Computed values

formula; space group; case; theory; result; observed
TaNb4N5; Amm2; +2.25% biaxial strain in the (001) plane; r²SCAN; "lattice constant a 2.944 Å; lattice constant b 3.017 Å; lattice constant c 25.25 Å; density 9.220 g/cm³; mean distance to the nearest neighbour 2.237 Å; shortest distance from N to its first shell of neighbours 2.217 Å"; -
ZrSi₃C₂Ge₂; P3m1; -; r²SCAN; "lattice constant a 3.222 Å; lattice constant c 13.49 Å; density 4.721 g/cm³; mean distance to the nearest neighbour 2.111 Å"; -
La₂NiSiO₆; P4/mmm; -; GGA-PBE; "lattice constant a 3.786 Å; lattice constant c 7.804 Å; density 6.837 g/cm³; mean distance to the nearest neighbour 1.990 Å"; -
TaNbO₅; P2/m; -; GGA-PBEsol; "lattice constant a 6.194 Å; lattice constant b 3.783 Å; lattice constant c 7.330 Å; density 6.842 g/cm³; mean distance to the nearest neighbour 1.950 Å; β of the conventional cell 90.35 °"; -
Pb₃SeTe₂; P3̄m1; at 1 GPa; GGA-PBE; "lattice constant a 4.522 Å; lattice constant c 11.07 Å; density 8.094 g/cm³; mean distance to the nearest neighbour 3.175 Å; shortest distance from Pb to its first shell of neighbours 3.110 Å; longest distance from Pb to its first shell of neighbours 3.245 Å"; -
Ge2SiC; P3m1; -; GGA-PBE; "lattice constant a 3.588 Å; lattice constant c 6.072 Å; density 4.547 g/cm³; mean distance to the nearest neighbour 2.128 Å; shortest distance from Si to its first shell of neighbours 2.306 Å; longest distance from Si to its first shell of neighbours 2.430 Å"; -
LuRuB; P6̄2m; -1% biaxial strain in the (0001) plane; GGA-PBEsol; "lattice constant a 6.490 Å; lattice constant c 3.345 Å; density 11.71 g/cm³; mean distance to the nearest neighbour 2.445 Å; shortest distance from Ru to its first shell of neighbours 2.315 Å; longest distance from Ru to its first shell of neighbours 2.847 Å"; -
rhombohedral InSe; -; +0.5% biaxial strain in the (0001) plane; PBE+D3(BJ); "lattice constant a 4.059 Å; lattice constant c 24.82 Å; density 5.454 g/cm³; mean distance to the nearest neighbour 2.667 Å; shortest distance from In to its first shell of neighbours 2.666 Å; longest distance from In to its first shell of neighbours 2.795 Å"; "unstrained InSe (rhombohedral, R3m): density = 5.59 g/cm³; unstrained InSe (γ, R3m): a = 4.001 Å (single crystal)"
tetragonal zircon BiVO₄; -; -; GGA-PBE; "lattice constant a 7.398 Å; lattice constant c 6.480 Å; density 6.066 g/cm³; mean distance to the nearest neighbour 1.845 Å; shortest distance from V to its first shell of neighbours 1.730 Å; longest distance from V to its first shell of neighbours 1.730 Å"; a = 7.3, c = 6.457 Å (powder), density = 6.25 g/cm³ (dreyerite, X-ray)
TiTaO₄; Cmmm; -2% uniaxial strain along [010]; GGA-PBE; "lattice constant a 6.671 Å; lattice constant b 6.677 Å; lattice constant c 3.049 Å; density 7.159 g/cm³; mean distance to the nearest neighbour 2.007 Å; shortest distance from Ti to its first shell of neighbours 2.007 Å"; -
Rh3PtNi2Al6; P4mm; -; r²SCAN; "lattice constant a 2.953 Å; lattice constant c 17.81 Å; density 8.371 g/cm³; mean distance to the nearest neighbour 2.542 Å; shortest distance from Pt to its first shell of neighbours 2.639 Å; longest distance from Pt to its first shell of neighbours 3.124 Å"; -
In4Sn; C2/m; -; GGA-PBE; "lattice constant a 5.622 Å; lattice constant b 3.540 Å; lattice constant c 13.68 Å; density 7.052 g/cm³; mean distance to the nearest neighbour 3.303 Å; β of the conventional cell 90.95 °"; -
RhCo7; C2/m; +2% uniaxial strain along [001]; GGA-PBEsol; "lattice constant a 8.657 Å; lattice constant b 4.948 Å; lattice constant c 4.389 Å; density 9.729 g/cm³; mean distance to the nearest neighbour 2.444 Å; shortest distance from Co to its first shell of neighbours 2.410 Å"; -
SmPtSi₃; I4mm; -1% biaxial strain in the (001) plane; GGA-PBE; "lattice constant a 4.262 Å; lattice constant c 9.821 Å; density 8.001 g/cm³; mean distance to the nearest neighbour 2.554 Å; shortest distance from Sm to its first shell of neighbours 3.137 Å; longest distance from Sm to its first shell of neighbours 3.432 Å"; -
TaW₂N₃; P6̄2c; +1.2% biaxial strain in the (0001) plane; GGA-PBE; "lattice constant a 5.083 Å; lattice constant c 5.735 Å; density 15.29 g/cm³; mean distance to the nearest neighbour 2.219 Å; shortest distance from Ta to its first shell of neighbours 2.220 Å; longest distance from Ta to its first shell of neighbours 2.220 Å"; -
Al2Ga6Te3Se3S2; Pm; at 3 GPa; r2SCAN+D3(BJ); "lattice constant a 6.517 Å; lattice constant b 3.778 Å; lattice constant c 15.60 Å; density 5.000 g/cm³; mean distance to the nearest neighbour 2.424 Å; shortest distance from Se to its first shell of neighbours 2.435 Å"; -
SrBiNO2; I4/mcm; at 2.5 GPa; GGA-PBEsol; "lattice constant a 5.861 Å; lattice constant c 8.409 Å; density 7.878 g/cm³; mean distance to the nearest neighbour 2.217 Å; shortest distance from N to its first shell of neighbours 2.102 Å; longest distance from N to its first shell of neighbours 2.102 Å"; -
KLaC2O6; Cm; +3% biaxial strain in the (001) plane; GGA-PBEsol; "lattice constant a 6.557 Å; lattice constant b 5.336 Å; lattice constant c 8.157 Å; density 3.583 g/cm³; mean distance to the nearest neighbour 1.544 Å; shortest distance from C to its first shell of neighbours 1.249 Å"; -
cubic LaAlO3; Pm-3m; -; GGA-PBE; "lattice constant a 3.811 Å; density 6.418 g/cm³; mean distance to the nearest neighbour 2.063 Å; shortest distance from Al to its first shell of neighbours 1.905 Å; longest distance from Al to its first shell of neighbours 1.905 Å"; "a = 3.792 Å (cubic, cubic cell); LaAlO3 (rhombohedral perovskite, R-3c): density = 6.51 g/cm³"
C40 WSi₂; -; -; r²SCAN; "lattice constant a 4.581 Å; lattice constant c 6.613 Å; density 9.948 g/cm³; mean distance to the nearest neighbour 2.564 Å; shortest distance from W to another atom 2.577 Å"; a = 4.614, c = 6.414 Å (hexagonal), density = 10.12 g/cm³ (CrSi2 type (C40), X-ray density)
BeHgZn2Te4; Pm; +3% biaxial strain in the (001) plane; GGA-PBEsol; "lattice constant a 7.258 Å; lattice constant b 4.396 Å; lattice constant c 7.257 Å; density 6.102 g/cm³; mean distance to the nearest neighbour 2.585 Å; shortest distance from Hg to its first shell of neighbours 2.784 Å"; -
Bi4TeSe3; R-3m; +2% biaxial strain in the (0001) plane; GGA-PBEsol; "lattice constant a 4.708 Å; lattice constant c 35.45 Å; density 8.788 g/cm³; mean distance to the nearest neighbour 3.071 Å; shortest distance from Te to its first shell of neighbours 3.207 Å; longest distance from Te to its first shell of neighbours 3.207 Å"; -
HfZrO₄; Pc; +1.5% biaxial strain in the (001) plane; GGA-PBE; "lattice constant a 5.244 Å; lattice constant b 5.295 Å; lattice constant c 5.293 Å; density 7.665 g/cm³; mean distance to the nearest neighbour 2.110 Å; shortest distance from Zr to its first shell of neighbours 2.083 Å"; -
HfZrNbN₃; I4mm; -; GGA-PBEsol; "lattice constant a 3.164 Å; lattice constant c 13.47 Å; density 9.970 g/cm³; mean distance to the nearest neighbour 2.199 Å; shortest distance from N to its first shell of neighbours 2.146 Å; longest distance from N to its first shell of neighbours 2.340 Å"; -